vdW-DF2 run on alunite (KAl3(SO4)2(OH)6) finished: longitudinal velocity of sound = 6.83 km/s, transverse sound speed cT = 4.23 km/s, Debye temp. = 635 K
LAK run on α-Ti3SiC2 finished: longitudinal velocity of sound = 9.45 km/s, transverse sound speed cT = 5.82 km/s, Debye temp. = 831 K; vs measured: longitudinal speed of sound = 9.185 km/s (polycrystal, resonant ultrasound spectroscopy), transverse speed of sound = 5570 m/s (312 MAX phase), Debye temperature = 608 K (312 MAX phase, diffraction)
DFT (r2SCAN) run on L12 ZrRh3 finished: longitudinal velocity of sound = 5.98 km/s, transverse sound speed cT = 3.32 km/s, Debye temp. = 442 K; vs measured: Debye temperature = 436 K (calorimetric)
optB86b-vdW run on L10 FePt in #123 finished: longitudinal velocity of sound = 4.83 km/s, transverse sound speed cT = 2.62 km/s, Debye temp. = 362 K; vs measured: FePt (L1_0, P4/mmm): Debye temperature = 340 K (correlated Debye model)